Simulation summary

When GaMo3 (Pm-3n) is measured, the formation enthalpy is -66.4 kJ/mol (powder, high-temperature direct synthesis calorimetry). Within SevenNet-l3i5 (machine-learned potential), A15 GaMo3 (No. 223) is found to have a heat of formation of -0.20 eV atom⁻¹.

Within WC, GeSi3 (P-4m2) (+3.6% biaxial strain in the (100) plane) (remark: doubtful: the gap is so narrow that the bands may be crossed or inverted) is found to have a theoretical direct gap Eg,dir of 0.203 eV.

NbWO4 (No. 65) was studied in PBE, where its density of electronic states g(E) within roughly 0.2 eV on either side of the Fermi level equals 0.477 states/eV per atom.

Within MACE-MPA-0 (machine-learned potential), RuZrSr2O6 (No. 123) (remark: not the ground state; without LO-TO splitting) is found to have a highest optical phonon frequency at Γ of 714 1/cm.

Within B3PW91, ordered CdS0.25Se0.25Te0.5 (No. 6) (ε_biax = -3% in the (001) plane) is found to have a theoretical band gap of 1.16 eV.

ordered Si2.5Sn0.5C2 (No. 160) was studied in revTPSS (remark: doubtful: it includes the strain energy of another functional's geometry), where its heat of formation equals 0.76 eV atom⁻¹.

Measurements on unstrained CoCl2 (rhombohedral, R-3m) find an ordered moment of 3.1 μB (for Co, neutron diffraction). Within rVV10, CdCl2-type CoCl2 (+1.6% uniaxial deformation along [11-20]) is found to have a maximum site-projected spin moment of 2.505 μB, an E(ε) − E(0) of 0.880 meV/atom and an axial stress under uniaxial loading (tensile positive) of 0.843 GPa.

Within PBE, TaHfSi (No. 38) (-1.5% uniaxial deformation along [010]) is found to have a volume per atom of 17.5 Å3/atom.

Within PBE, PtRu9 (No. 187) is found to have a density of electronic states g(E) within roughly 0.2 eV on either side of the Fermi level of 0.874 states/eV per atom.

Within rev-vdW-DF2, GeSn2C3 (No. 156) (under 6 GPa pressure) is found to have a relative change in volume ΔV/V0 of -6.766 %.

VHfN2 (No. 187) was studied in r²SCAN, where its density of electronic states g(E) within roughly 0.4 eV on either side of the Fermi level equals 0.481 states/eV per atom.

Ti2PbBaO6 (No. 123) (with the lattice vectors of BaPbZr2O6) was studied in PBE+U (remark: doubtful), where its reciprocal of the direction-averaged inverse hole effective mass equals 1.659 mₑ.

Within r²SCAN, MoVZrSi6 (No. 3) (ε_biax = +1.6% in the (001) plane) is found to have a density of electronic states g(E) within roughly 0.2 eV on either side of the Fermi level of 0.350 states/eV per atom.

MgCuO2 (P-6m2) was studied in PET-OMat-S (machine-learned potential), where its lowest Γ-point phonon frequency excluding acoustic modes (imaginary reported as negative) equals 183.8 1/cm.

Sr4ZrTi3O12 (Pmmm) (at 2 GPa) was studied in r²SCAN, where its reciprocal of the direction-averaged inverse hole effective mass equals 1.286 mₑ.

Within SevenNet-l3i5 (machine-learned potential), HgCdPBr (No. 25) (under 4 GPa pressure) (remark: doubtful: it relaxed to a cell whose proportions differ from the given one's by over 8%) is found to have a volume per atom of 28.0 Å3/atom.

In experiments on Nb (Im-3m), the volume is 17.98 Å³/atom (diffraction). Within PBE, Nb (Im-3m) is found to have a volume per atom of 18.1 Å3/atom.

Within PBE, Zn2HgSeTe2 (No. 156) is found to have a volume per atom of 29.4 Å3/atom.

Within PBE, MoCrSi2 (P21) (-2.4% biaxial strain in the (001) plane, other dimensions held) is found to have a density of electronic states g(E) within roughly 0.2 eV on either side of the Fermi level of 0.732 states/eV per atom and a spin polarisation near the Fermi level of 15.54 %.

AlScLu2O6 (No. 87) (under 8 GPa pressure) was studied in PBEsol, where its theoretical direct gap Eg,dir equals 3.554 eV.

Mo5Nb2Ti (No. 8) (ε_biax = -1.6% in the (001) plane) was studied in MACE-MPA-0 (machine-learned potential), where its volume per atom equals 16.1 Å3/atom.

Within r²SCAN, GaCaLi (No. 187) (-2.4% (0001) biaxial strain, out-of-plane dimension fixed) is found to have a density of electronic states g(E) within roughly 0.2 eV on either side of the Fermi level of 0.808 states/eV per atom and a mean in-plane stress σ∥ (positive = tensile) of -2.371 GPa.

ordered Hf0.5Ti0.5Si0.75Ge0.25 (No. 6) (shear strain of +5.4% between the [001] and [010] directions) was studied in PET-MAD-S 1.6 (machine-learned potential), where its E(ε) − E(0) equals 18.50 meV/atom and its shear stress component equals 6.864 GPa.

cubic HfPbO3 was studied in PBE, where its density equals 9.976 g/cm³, its mean NN distance equals 2.254 angstrom, its lattice parameter a equals 4.164 angstrom and its mean distance between the hafnium site and the 6 closest atoms equals 2.082 angstrom.